Simulation summary

Within rSCAN, PdTiGe (space group F-43m, No. 216) (remark: without LO-TO splitting) is found to have a maximum zone-center phonon frequency (no LO-TO splitting) of 250 1/cm. Within PBEsol, CoNi2Ga (space group P4/mmm) (-3% uniaxial strain along [001]) (remark: without LO-TO splitting) is found to have a maximum zone-center phonon frequency (no LO-TO splitting) of 287 1/cm. WO2 (space group Fm-3m) (-1% biaxial strain in the (001) plane) was studied in r²SCAN (remark: without LO-TO splitting), where its maximum zone-center phonon frequency (no LO-TO splitting) equals 572 1/cm. Ga2CoNb (space group P4/mmm, No. 123) (-3% axial strain in the [100] direction) was studied in r²SCAN (remark: without LO-TO splitting), where its maximum zone-center phonon frequency (no LO-TO splitting) equals 257 1/cm. Ga3Hf4Si5 (space group Cm, No. 8) was studied in PET-OMat-S (machine-learned potential) (remark: without LO-TO splitting), where its maximum zone-center phonon frequency (no LO-TO splitting) equals 359 1/cm. AlGa4Sb2As3 (space group R3m, No. 160) was studied in r²SCAN (remark: without LO-TO splitting), where its maximum zone-center phonon frequency (no LO-TO splitting) equals 368 1/cm. Within PBEsol, In4HgSb4Se (space group R3m, No. 160) (remark: without LO-TO splitting) is found to have a maximum zone-center phonon frequency (no LO-TO splitting) of 201 1/cm. In2Sc2Zr (space group I4/mmm) was studied in PBEsol (remark: without LO-TO splitting), where its maximum zone-center phonon frequency (no LO-TO splitting) equals 176 1/cm. SrAl2C2 (space group P-3m1) (+0.5% biaxial strain in the (0001) plane) was studied in PBEsol (remark: without LO-TO splitting), where its maximum zone-center phonon frequency (no LO-TO splitting) equals 557 1/cm. Within HSE06, ZnNiBa4 (space group P4/mmm, No. 123) (remark: without LO-TO splitting) is found to have a maximum zone-center phonon frequency (no LO-TO splitting) of 107 1/cm. Within CHGNet 0.3.0 (machine-learned potential), CuNiSb2 (space group P-3m1, No. 164) (ε_biax = +1% in the (11-20) plane) (remark: without LO-TO splitting) is found to have a maximum zone-center phonon frequency (no LO-TO splitting) of 165 1/cm. Within r²SCAN, ScAlNAs (space group R3m) (on the lattice of GaAlNAs) (remark: without LO-TO splitting) is found to have a maximum zone-center phonon frequency (no LO-TO splitting) of 751 1/cm. Zr3S3SeTe2 (space group Cm) (+1.5% biaxial strain in the (001) plane) was studied in r²SCAN+D3(BJ) (remark: without LO-TO splitting), where its maximum zone-center phonon frequency (no LO-TO splitting) equals 326 1/cm. Within vdW-DF-cx, AlLiCs2Cl6 (space group Fm-3m, No. 225) (ε_biax = +1.5% in the (111) plane) (remark: without LO-TO splitting) is found to have a maximum zone-center phonon frequency (no LO-TO splitting) of 345 1/cm. Within PET-MAD-S 1.6 (machine-learned potential), GeSi6C (space group P3m1, No. 156) (+1.5% (0001) biaxial strain, out-of-plane dimension fixed) (remark: without LO-TO splitting) is found to have a maximum zone-center phonon frequency (no LO-TO splitting) of 656 1/cm. In the lab, GaN (F-43m) at ambient pressure shows a highest zone-centre phonon of 552 cm⁻¹. Within r²SCAN, zinc-blende GaN (space group F-43m) (at 6 GPa) (remark: without LO-TO splitting) is found to have a maximum zone-center phonon frequency (no LO-TO splitting) of 573 1/cm. Within r²SCAN, AgTlSe2 (space group R-3m) (-1.2% biaxial strain in the (11-20) plane) (remark: without LO-TO splitting) is found to have a maximum zone-center phonon frequency (no LO-TO splitting) of 129 1/cm. AlTi (space group Pmma, No. 51) was studied in r²SCAN (remark: without LO-TO splitting), where its maximum zone-center phonon frequency (no LO-TO splitting) equals 332 1/cm. NiPt2Mg (space group Cmmm, No. 65) was studied in MACE-MPA-0 (machine-learned potential) (remark: without LO-TO splitting), where its maximum zone-center phonon frequency (no LO-TO splitting) equals 304 1/cm. SrHOI (space group P6_3mc, No. 186) (pressure: 3 GPa) was studied in r²SCAN (remark: without LO-TO splitting), where its maximum zone-center phonon frequency (no LO-TO splitting) equals 3722 1/cm. Within r²SCAN, CdHgO2 (space group P63/mmc) (remark: without LO-TO splitting) is found to have a maximum zone-center phonon frequency (no LO-TO splitting) of 724 1/cm. Within PBEsol, TaBa2S2Se2 (space group I4/mmm, No. 139) (remark: without LO-TO splitting) is found to have a maximum zone-center phonon frequency (no LO-TO splitting) of 389 1/cm. ordered AlSb0.25As0.75 (space group P2_1, No. 4) was studied in HISS (remark: without LO-TO splitting), where its maximum zone-center phonon frequency (no LO-TO splitting) equals 368 1/cm. Within r²SCAN+D3(BJ), BaOCl (space group C2/m, No. 12) (remark: without LO-TO splitting) is found to have a maximum zone-center phonon frequency (no LO-TO splitting) of 831 1/cm.